Task: estimate the GW (G0W0@PBE) result for wolframite-type ScNbO₄ (under biaxial strain of +2% in the (001) plane).
Answer: theoretical minimum direct band gap 5.185 eV
When unstrained ScNbO4 (monoclinic wolframite-type, P2/c) is measured, the band gap is 4.8 eV (powder, UV-vis diffuse reflectance).

Q: What does r2SCAN give for zinc blende GaBi (remark: doubtful: it includes the strain energy of another functional's geometry)?
A: The E_form is -0.02 eV per atom.

Q: What does PBEsol give for a two-dimensional structure of BiSb₃Te₆?
A: The theoretical minimum direct band gap is 0.931 eV.

Task: estimate the PBE+D3(BJ) result for InGa₃SeS₃ (P3m1, #156) (under biaxial strain of -0.8% in the (0001) plane).
Answer: cell length a 3.669 angstrom, lattice parameter c 15.84 angstrom, D_calc 4.486 g/cm3, mean nearest-neighbour (NN) spacing 2.417 angstrom, shortest bond length from S to its first coordination sphere 2.362 angstrom and distance from S to its farthest first-shell neighbor 2.490 angstrom

Task: estimate the PBE result for a sheet of BiInSe2Te (remark: doubtful).
Answer: ionization potential 5.91 eV

Q: What does PET-MAD-S 1.6 (machine-learned potential) give for Ga₄Sb₂AsP (P4̄2m, #111)?
A: The E_form is -0.31 eV per atom.

Q: What does PBEsol give for In₂Al₂PBi₃ (Pmm2, #25) (under +2.25% shear between [001] and [100])?
A: The strain energy per atom is 1.344 meV/atom and the stress in shear is 0.611 GPa.

Q: What does PBEsol give for HfTa₂N₃ (P3̄m1, #164)?
A: The E_form is -1.34 eV per atom.

Q: What does PBEsol give for LiAg2Al (Fm-3m)?
A: The ΘD (elastic) is 315.3 K.

Q: What does HSE06@PBE give for cyclododecasulfur (S)?
A: The theoretical minimum direct band gap is 3.304 eV.

Q: What does PW91 give for Pb₄MgSe₃Te₂ (R3m, #160) (remark: doubtful: it includes the strain energy of another functional's geometry)?
A: The E_form is -0.60 eV per atom.

Q: What does vdW-DF2 give for Li4Cl3Br (Cmmm) (-1% uniaxial strain along [100])?
A: The lowest optical phonon frequency at Γ (imaginary shown as negative) is 84.00 cm^-1.

Q: What does MACE-MPA-0 (machine-learned potential) give for Ge₃Si₂C (Imm2, #44) (at 10 GPa) (remark: doubtful: it relaxed to a cell whose proportions differ from the given one's by over 8%)?
A: The atomic volume is 16.4 A^3/atom.

Q: What does r2SCAN give for a sheet of ZrSn3S8 (+1.5% uniaxial strain in its plane, at right angles to a shortest lattice vector, other dimensions held)?
A: The electron affinity χ is 5.95 eV.

Task: estimate the PET-OMat-S (machine-learned potential) result for TaWCN (Pmm2).
Answer: atomic volume 10.8 A^3/atom

Task: estimate the PET-OMat-S (machine-learned potential) result for WRuIr2O8 (Cmmm) (-0.5% biaxial strain in the (010) plane).
Answer: strain energy per atom 1.126 meV/atom and average in-plane stress (tensile positive) -3.206 GPa

Task: estimate the revTPSS result for NiAg (Cmmm, #65).
Answer: net spin moment 0.16 Bohr magnetons per atom

Task: estimate the PBE result for ordered CdS₀.₆Te₀.₄ (I4̄m2, #119).
Answer: cell length a 4.409 angstrom, lattice parameter c 30.69 angstrom, D_calc 5.084 g/cm3 and mean nearest-neighbour (NN) spacing 2.667 angstrom

Q: What does r2SCAN give for LiCrGe₂O₆ (C2/c, #15)?
A: The net spin moment is 0.30 Bohr magnetons per atom.

Q: What does PBE give for fluorite-type PbF₂ (under biaxial strain of +1.2% in the (001) plane) (remark: doubtful)?
A: The hole effective mass (harmonic mean over directions) is 4.574 m₀.

Task: estimate the r2SCAN+D3(BJ) result for Nb₅CN₄ (R3̄m, #166) (at 20 GPa).
Answer: atomic volume 10.2 A^3/atom

Q: What does PW91 give for CsCl-type RbBr (Pm-3m) (+2.25% uniaxial strain along [110], other dimensions held)?
A: The electron effective mass m* is 0.32 m₀.

Task: estimate the r2SCAN result for ordered K₀.₅Na₁.₅Ga₃ (I4mm, #107).
Answer: atomic volume 24.2 A^3/atom

Task: estimate the PBE result for In₃SbSeTe₅ (Cm, #8).
Answer: E_form -0.25 eV per atom